Simulation summary

Task: estimate the BEEF-vdW, with its ensemble's spread result for CrB-type YSi.
Answer: E$_f$ -0.84 eV/atom
Experimentally, it has a formation enthalpy of -135 kJ/mol (298 K).

Q: What does BLYP give for Tl4PbTe3 [I4/mcm]?
A: The E$_f$ is -0.37 eV/atom.

Task: estimate the RPBE result for La$_3$LuSe$_6$ [Pnnm, no. 58].
Answer: E$_f$ -1.92 eV/atom

Q: What does revPBE+D3 give for YGa$_2$ [P6/mmm, no. 191]?
A: The E$_f$ is -0.73 eV/atom.
When YGa2 (P6/mmm) is measured, the formation enthalpy is -204 kJ/mol (give or take 0.024, by direct synthesis calorimetry).

Q: What does vdW-DF-cx give for full-Heusler Ru$_2$VGe?
A: The E$_f$ is -0.36 eV/atom.

Q: What does r²SCANh give for CdSb-type ZnAs?
A: The E$_f$ is -0.22 eV/atom.

Q: What does HSE06, corrected for spin-orbit coupling give for AuCu3-type LuPt$_3$?
A: The E$_f$ is -1.11 eV/atom.

Task: estimate the HSE06+D3 result for YNi$_2$B$_2$C [I4/mmm, no. 139].
Answer: E$_f$ -0.55 eV/atom

Q: What does PET-OMATPES (a learned potential that was trained on r²SCAN), at its own relaxed structure and not DFT's give for L12 LuPd$_3$?
A: The E$_f$ is -0.96 eV/atom.

Task: estimate the BEEF-vdW result for wurtzite AlN.
Answer: E$_f$ -1.38 eV/atom
When it is measured, the formation enthalpy is -76.5 kcal/mol (298 K).

Task: estimate the revPBE+D3 result for MnBr2 [P-3m1] (remark: D3 may have made this false).
Answer: E$_f$ -0.92 eV/atom
When MnBr2 (P-3m1) is measured, the formation enthalpy is -384.9 kJ/mol (hexagonal, 298 K).

Q: What does DFT (LDA) give for Rb$_2$CO$_3$ [P2$_1$/c, no. 14]?
A: The E$_f$ is -2.01 eV/atom.
In the lab, Rb2CO3 (P21/c) shows a formation enthalpy of -273.22 kcal/mol (298 K).

Task: estimate the DFT-PBEsol result for Ba$_5$(BO$_3$)$_3$F [Pnma, no. 62].
Answer: E$_f$ -2.96 eV/atom

Q: What does HSE06+D3 give for rutile ZnF2 [P42/mnm]?
A: The E$_f$ is -2.47 eV/atom.
Experimentally, ZnF2 (P42/mnm) has a formation enthalpy of -736.4 kJ/mol (298 K).

Q: What does HSEsol give for CsAg$_5$Te$_3$ [P4$_2$/mnm, no. 136]?
A: The E$_f$ is -0.39 eV/atom.

Task: estimate the DFT-HSE06 result for YNiC$_2$ [Amm2, no. 38].
Answer: E$_f$ -0.39 eV/atom

Q: What does AM05 give for Ni$_3$Sn$_4$ [C2/m, no. 12]?
A: The E$_f$ is -0.29 eV/atom.
As measured, it has a formation enthalpy of -168 kJ/mol (solution calorimetry in liquid tin).

Q: What does DFT-PBE give for SmScO$_3$ [Pnma, no. 62]?
A: The E$_f$ is -3.48 eV/atom.

Task: estimate the r²SCAN, corrected for spin-orbit coupling result for CsBi$_3$Se$_5$ [Pnma, no. 62].
Answer: E$_f$ -0.58 eV/atom

Task: estimate the PBE0 result for 7M-Ca$_2$Ta$_2$O$_7$.
Answer: E$_f$ -3.16 eV/atom

Task: estimate the PET-OMat (a learned potential that was trained on PBE), at its own relaxed structure and not DFT's result for fluorite CdF$_2$.
Answer: E$_f$ -2.18 eV/atom
Experimentally, it has a formation enthalpy of -700 kJ/mol (298 K, thermochemical tables).

Task: estimate the vdW-DF-cx result for marcasite FeTe2 [Pnnm].
Answer: E$_f$ -0.23 eV/atom
Experimentally, FeTe2 (Pnnm) has a formation enthalpy of -17.2 kcal/mol (298 K).

Q: What does vdW-DF3-opt2 give for LiSn2As2 [R-3m]?
A: The E$_f$ is -0.28 eV/atom.

Task: estimate the DFT-HSE06 result for SbSBr [Pnma].
Answer: E$_f$ -0.46 eV/atom

Task: estimate the vdW-DF-cx result for Yb$_2$Ti$_2$O$_7$ [Fd$\bar{3}$m, no. 227].
Answer: E$_f$ -3.20 eV/atom

Q: What does DFT (LDA) give for Zn$_3$As$_2$ [P4$_2$/nmc, no. 137]?
A: The E$_f$ is -0.09 eV/atom.
Measurements on Zn3As2 (P42/nmc) find a formation enthalpy of -136 kJ/mol.

Task: estimate the AM05 result for KSi$_2$P$_3$ [C2/c, no. 15].
Answer: E$_f$ -0.36 eV/atom

Task: estimate the revPBE result for CsLiSO$_4$ [Pnma, no. 62].
Answer: E$_f$ -1.76 eV/atom

Q: What does r²SCAN+D3 give for ZrSeS [P3m1, no. 156]?
A: The E$_f$ is -1.68 eV/atom.

Q: What does DFT-PBEsol give for cubic ZrN?
A: The E$_f$ is -1.93 eV/atom.
In experiments on ZrN (Fm-3m), the formation enthalpy is -372 kJ/mol (298 K).

Q: What does vdW-DF-cx give for CaAlSiN$_3$ [Cc, no. 9]?
A: The E$_f$ is -1.47 eV/atom.

Task: estimate the r²SCAN+D3 result for KH$_3$Se$_2$O$_6$ [Pbcn, no. 60].
Answer: E$_f$ -1.12 eV/atom
Experiment gives it a formation enthalpy of -1329.1 kJ/mol (polycrystal, 298.15 K, solution calorimetry).